Within DFT (r2SCAN), the intermetallic Zr5ZnPb3 (0001) surface in P63/mcm (remark: on (0001), O next to Zr, H to Zn and Zr) is found to have a barrier to splitting adsorbed H2O in r2SCAN of 0.13 eV, a transition-state energy for splitting H2O in r2SCAN of -0.839 eV and an energy of H2O's fragments side by side in r2SCAN of -2.26 eV. Within r2SCAN, of the electrons alone, at long wavelengths, orthorhombic perovskite LaTmO3 is found to have a birefringence of 0.056 and a refractive index of 2.063. Mg3In2S6 (magnesium indium sulfide) in R3 was studied in DFT (r2SCAN), where its density equals 3.01 g/cm³, its energy above competing phases equals 55 meV/atom and its cohesive energy equals 3.73 eV/atom. Al2SbP in P-4m2 was studied in hybrid DFT (HSE06), where its calculated band gap equals 1.2 eV. Within DFT (r2SCAN), the Zr6P2O (310) surface in C2/m is found to have an adsorption energy of H by r2SCAN of -1.42 eV. CaBe2N2 (calcium beryllium nitride) in P-3m1 was studied in DFT (r2SCAN), where its shear modulus equals 147 GPa and its Young's modulus equals 340 GPa. Substitutional P on the Se site in ordered CdSe0.2S0.8 in R3m was studied in r2SCAN+rVV10, against HSE06's band edges, where its defect's acceptor level, above the valence-band top equals 0.76 eV and its defect's deepest level, from the nearer band edge equals 0.76 eV. Within DFT (r2SCAN), Y5SbTe4 in I4/mmm is found to have a volume of 29 Å³/atom. Sc4Ti3O12 (scandium titanium oxide) in P-1 was studied in DFT (r2SCAN), where its formation energy equals -3.6 eV/atom. HfNb3C4 (hafnium niobium carbide) in C2/m was studied in DFT (r2SCAN), where its formation energy equals -0.8 eV/atom. the GePN3 (10-1) surface in P21 was studied in DFT (r2SCAN), where its surface energy equals 1.4 J/m2. 3C-aluminium nitride was studied in QSGW, where its least direct gap by QSGW equals 7.17 eV. Experimentally, AlN (F-43m) has a smallest direct gap of 5.93 eV (film, spectroscopic ellipsometry). Within r2SCAN+U, PbNi7Ta16O48 (lead nickel tantalum oxide) in P-1 (remark: the magnetic order is undecided) is found to have a net magnetic moment of 0.0 μB/atom. the Al2Te2Se (130) surface in Imm2 was studied in r2SCAN+rVV10, where its ionization energy equals 6.0 eV. The B interstitial in Ti3NbC2 (titanium niobium carbide) in R-3m was studied in DFT (r2SCAN), where its binding energy of one added B atom equals 1.36 eV, its volume that one added B atom takes up equals 7.5 Å³ and its change of the cell's net moment with one B atom added equals 0.00 μB. The (010) surface of BaP2 in P21/c was studied in DFT (r2SCAN), where its ionization energy equals 2.7 eV. SrYAgSe3 (strontium yttrium silver selenide) in Cmcm was studied in hybrid DFT (HSE06), where its calculated least direct gap equals 2.42 eV and its calculated band gap with spin-orbit coupling equals 2.10 eV. ZnNiGeO4 in P4122 was studied in r2SCAN+U, where its bulk modulus equals 193 GPa. the beta-sodium manganese(III) oxide (010) surface was studied in r2SCAN+U, where its adsorption energy of H2O on a metal or metalloid ion equals -0.56 eV, its adsorption energy of CO on a metal or metalloid ion equals -0.13 eV and its adsorption energy of CO on a metal or metalloid ion less that of H2O equals 0.44 eV. tin(II) tetraborate in Pmn21 was studied in a calculation of effective masses (r2SCAN on HSE06's structure, without spin-orbit coupling), where its holes' distance to the next band at their edge equals 0.34 eV. The Al interstitial in zinc-blende gallium mononitride was studied in the study of a defect (r2SCAN, against HSE06's band edges), where its defect's formation energy in mid-gap, under the growth that favours it equals 4.30 eV and its interstitial's formation energy in mid-gap, from its element equals 2.32 eV. Within B3LYP, Ba7CaW8O32 (barium calcium tungsten oxide) in I-4 is found to have a volume of 17 Å³/atom. Within DFT (r2SCAN), Y4InTe3 (yttrium indium telluride) in Cmmm is found to have an adsorption energy of H by r2SCAN of -0.31 eV. Tl6MgCl8 (thallium magnesium chloride) in Fm-3m was studied in HSEsol, where its net magnetic moment equals 0.0 μB/atom.